crystal	space group	case	method	remark	volume [Å³/atom]	measured
Ag2 Cu5	R-3m	-	r²SCAN	-	13	-
L12 Fe3Ge	-	-	PBEsol	-	12	Fe3Ge (P63/mmc): volume = 12.21 Å³/atom (diffraction)
Hg7 Se6 Te1	R3m	at 1 gigapascals	PBEsol	-	29	-
Mg4 Mn3 S6 Se1	R3m	-	r²SCAN	-	23	-
C3H5AuIN	P21/m	-	SevenNet-l3i5+D3(BJ) (machine-learned potential)	doubtful: it relaxed to a cell whose proportions differ from the given one's by over 8%	13	-
Ca2 Ge3 O8	C2/m	-	r²SCAN	-	12	-
C5H8Te3	C2/c	-	rVV10	-	15	-
Cu1 Li1 P2 Sr2	Pmm2	-	PET-MAD-S 1.6 (machine-learned potential)	-	22	-